{"formula": "Ga5AlP4As2", "sg": "P3m1, #156", "case": "+2% [11-20] uniaxial strain", "xc": "hybrid DFT (HSE06)", "atomic volume [Å3/atom]": 22}
{"formula": "LaScGa2", "sg": "P4/mmm, #123", "case": "+0.5% [001] uniaxial strain", "xc": "DFT (r2SCAN)", "atomic volume [Å3/atom]": 22}
{"formula": "zircon-type LuVO4", "sg": "I41/amd", "case": "+1.6% biaxial strain in the (001) plane", "xc": "r²SCAN+rVV10", "atomic volume [Å3/atom]": 13, "expt.": "unstrained LuVO4 (I41/amd): volume 12.80 Å³/atom (298 K, diffraction)"}
{"formula": "Au2CuSn", "sg": "R3m, #160", "case": "-1.5% (10-10) biaxial strain", "xc": "rev-vdW-DF2", "atomic volume [Å3/atom]": 19}
{"formula": "Ti4Zn", "sg": "I4/mmm", "case": "+1.2% biaxial strain in the (100) plane", "xc": "MACE-MPA-0 (machine-learned potential)", "atomic volume [Å3/atom]": 17}
{"formula": "Pd2Cl5F3", "sg": "Cm, #8", "xc": "PBE0", "atomic volume [Å3/atom]": 20}
{"formula": "BaAg2SnS4", "sg": "I222, #23", "xc": "hybrid DFT (HSE06)", "atomic volume [Å3/atom]": 26, "expt.": "volume 24.78 Å³/atom (diffraction)"}
{"formula": "Y2HfTi3Ir4", "sg": "C222, #21", "case": "+0.8% [100] uniaxial strain", "xc": "PET-OMAD-S (machine-learned potential)", "atomic volume [Å3/atom]": 19}